{"compound": "Fe3Ni2", "space_group": "P4/mmm", "method": "HSE06", "remark": "doubtful: it relaxed to a cell whose proportions differ from the given one's by over 8%", "magnetic moment [μB per atom]": 2.27, "lab value": "Fe0.6Ni0.4 (alloy, Fm-3m): saturation moment per atom = 1.673 μB (5 K, SQUID magnetometry)"}
{"compound": "PdNi6Co3Sn2", "space_group": "P-3m1", "method": "PBEsol+SOC", "magnetic moment [μB per atom]": 0.49}
{"compound": "MoTaSeTe3", "space_group": "P3m1", "method": "r2SCAN+rVV10", "magnetic moment [μB per atom]": 0.14}
{"compound": "Lu2CoCuO6", "space_group": "R-3", "system": "on the lattice of La2CoCuO6", "method": "PBEsol", "magnetic moment [μB per atom]": 0.20}
{"compound": "Pb2MnNSb", "space_group": "P4/mmm", "method": "SCAN", "remark": "not the ground state", "magnetic moment [μB per atom]": 0.85}
{"compound": "Nb2CrMn3Ru6", "space_group": "C2/m", "method": "LDA", "magnetic moment [μB per atom]": 1.01}
{"compound": "FeCo5", "space_group": "Cmmm", "method": "PBEsol+SOC", "magnetic moment [μB per atom]": 1.78}
{"compound": "MnCo2Sn", "space_group": "Fm-3m", "system": "+1.5% biaxial strain parallel to (111)", "method": "PBEsol+SOC", "magnetic moment [μB per atom]": 1.26, "lab value": "unstrained MnCo2Sn (Fm-3m): saturation moment per atom = 1.27 μB (saturation magnetisation)"}
{"compound": "MgMn4S3Se2", "space_group": "R3m", "method": "PBEsol", "remark": "not the ground state", "magnetic moment [μB per atom]": 1.97}
{"compound": "Fe2AgIn3", "space_group": "P4/mmm", "method": "PBEsol", "magnetic moment [μB per atom]": 0.69}
{"compound": "Co3Ni5Al4", "space_group": "P3m1", "method": "r²SCAN", "remark": "doubtful", "magnetic moment [μB per atom]": 0.42}
{"compound": "MnFe3", "space_group": "P4/mmm", "method": "LDA", "magnetic moment [μB per atom]": 1.72}
{"compound": "Cd2NiO3", "space_group": "P-3m1", "system": "parallel magnetic moments", "method": "r²SCAN", "magnetic moment [μB per atom]": 0.33}
{"compound": "Ho2CN2O2", "space_group": "P-3m1", "method": "rVV10+U+SOC", "magnetic moment [μB per atom]": 1.11}
{"compound": "Cs2Li2RhO4", "space_group": "Immm", "method": "mTASK", "magnetic moment [μB per atom]": 0.11}
{"compound": "NiFe3O6", "space_group": "Cmmm", "method": "AM05", "remark": "not the ground state", "magnetic moment [μB per atom]": 0.65}